First-principles data

1. Ag3PS4 in Pmn2_1: r²SCAN+D4 volume 21.0 Å³/atom; vs expt.: volume 21.32 Å³/atom (diffraction)
2. Sr3SSe2 in P-3m1, at p = 2 GPa: r²SCAN+D3(BJ) static permittivity 9.7
3. AgCa3Sr in Pm-3m: DFT-PBEsol (remark: doubtful) density of states within about 0.2 eV of the Fermi level 1.204 states/eV per atom
4. Ta2CuSb3 in P-4m2: LAK density of states within about 0.2 eV of the Fermi level 0.547 states/eV per atom
5. HgNa2Rb2As2 in R-3m: PBEsol+SOC elastic Debye temperature 100.3 K
6. SrBi2HfO6 in R3, at 3 GPa: DFT-PBEsol volume 14.9 Å³/atom
7. Ga2ZnGeN4 in I-42m: DFT-HSE06 calculated smallest direct gap 2.990 eV; vs expt.: Ga2ZnGeN4 (alloy, P63mc): band gap 3.02 eV
8. GaAgW in P4/nmm: DFT (LDA) volume 15.3 Å³/atom